Simulation summary

Crystal & Symmetry & Case & Method & Result & experiment \\
\hline
Pd$_{15}$VSe$_{32}$ & P$\bar{1}$, #2 & compare: elements & RPBE & GGA-RPBE atomic volume 22.47 Å³ per atom; E$_{form}$ (GGA-RPBE) -0.200 eV/atom; maximum atomic moment m$_{max}$ at the RPBE level 2.18 Bohr magnetons & - \\
CuAsSe & Pnma, #62 & compare: mixture & RPBE & GGA-RPBE atomic volume 23.05 Å³ per atom; E$_{form}$ (GGA-RPBE) -0.088 eV/atom & CuAsSe (Pbcn): volume = 21.29 Å³/atom (diffraction) \\
Y2Ge & P-62m & compare: mixture & RPBE & GGA-RPBE atomic volume 26.68 Å³ per atom; E$_{form}$ (GGA-RPBE) -0.651 eV/atom; maximum atomic moment m$_{max}$ at the RPBE level 0.48 Bohr magnetons & - \\
layered perovskite Sr2MoO4 & I4/mmm & compare: elements & RPBE & GGA-RPBE atomic volume 14.80 Å³ per atom; E$_{form}$ (GGA-RPBE) -2.298 eV/atom; maximum atomic moment m$_{max}$ at the RPBE level 0.76 Bohr magnetons & - \\
half-Heusler ScAuSn & - & compare: mixture & RPBE & GGA-RPBE atomic volume 23.62 Å³ per atom; E$_{form}$ (GGA-RPBE) -0.734 eV/atom & volume = 22.04 Å³/atom (diffraction) \\
Hf$_4$NbN$_5$ & I4/m, #87 & compare: mixture & RPBE & GGA-RPBE atomic volume 11.79 Å³ per atom; E$_{form}$ (GGA-RPBE) -1.349 eV/atom & - \\
LaCoSb$_2$ & P4/nmm, #129 & compare: mixture & RPBE & GGA-RPBE atomic volume 25.31 Å³ per atom; E$_{form}$ (GGA-RPBE) -0.646 eV/atom; maximum atomic moment m$_{max}$ at the RPBE level 1.06 Bohr magnetons & - \\
Ti$_2$NbGe$_2$ & P4/mbm, #127 & compare: mixture & RPBE & GGA-RPBE atomic volume 16.72 Å³ per atom; E$_{form}$ (GGA-RPBE) -0.590 eV/atom & - \\
Li3Ni4Ge2 & P-3m1 & compare: mixture & RPBE & GGA-RPBE atomic volume 12.13 Å³ per atom; E$_{form}$ (GGA-RPBE) -0.297 eV/atom; maximum atomic moment m$_{max}$ at the RPBE level 0.00 Bohr magnetons & - \\
La$_3$Ni$_4$Si$_4$ & Immm, #71 & compare: mixture & RPBE & GGA-RPBE atomic volume 19.07 Å³ per atom; E$_{form}$ (GGA-RPBE) -0.737 eV/atom & - \\
Zr$_8$SnSi$_7$ & P$\bar{1}$, #2 & compare: mixture & RPBE & GGA-RPBE atomic volume 18.76 Å³ per atom; E$_{form}$ (GGA-RPBE) -0.817 eV/atom & - \\
RuVTe$_3$ & P2$_1$/m, #11 & compare: mixture & RPBE & GGA-RPBE atomic volume 35.39 Å³ per atom; E$_{form}$ (GGA-RPBE) -0.219 eV/atom; maximum atomic moment m$_{max}$ at the RPBE level 0.09 Bohr magnetons & - \\
CaPd$_2$As$_2$ & I4/mmm, #139 & compare: mixture & RPBE & GGA-RPBE atomic volume 20.02 Å³ per atom; E$_{form}$ (GGA-RPBE) -0.683 eV/atom & - \\
Nb$_3$WSe$_8$ & Cm, #8 & compare: mixture & RPBE & GGA-RPBE atomic volume 29.79 Å³ per atom; E$_{form}$ (GGA-RPBE) -0.734 eV/atom; maximum atomic moment m$_{max}$ at the RPBE level 0.31 Bohr magnetons & - \\
Y$_3$HfIr$_4$ & P4/mmm, #123 & compare: mixture & RPBE & GGA-RPBE atomic volume 20.01 Å³ per atom; E$_{form}$ (GGA-RPBE) -0.818 eV/atom & - \\
yttrium hypocarbide electride & - & compare: elements & RPBE & GGA-RPBE atomic volume 23.67 Å³ per atom; E$_{form}$ (GGA-RPBE) -0.303 eV/atom; maximum atomic moment m$_{max}$ at the RPBE level 0.04 Bohr magnetons & volume = 22.71 Å³/atom (diffraction) \\
CdZnTe$_2$ & I$\bar{4}$2d, #122 & compare: elements & RPBE & GGA-RPBE atomic volume 34.11 Å³ per atom; E$_{form}$ (GGA-RPBE) -0.496 eV/atom & - \\
stannite-type Cu$_2$HgGeTe$_4$ & - & compare: mixture & RPBE & GGA-RPBE atomic volume 30.85 Å³ per atom; E$_{form}$ (GGA-RPBE) -0.096 eV/atom & - \\
ZnMoN$_2$ & P6$_3$mc, #186 & compare: mixture & RPBE & GGA-RPBE atomic volume 10.91 Å³ per atom; E$_{form}$ (GGA-RPBE) -0.126 eV/atom & - \\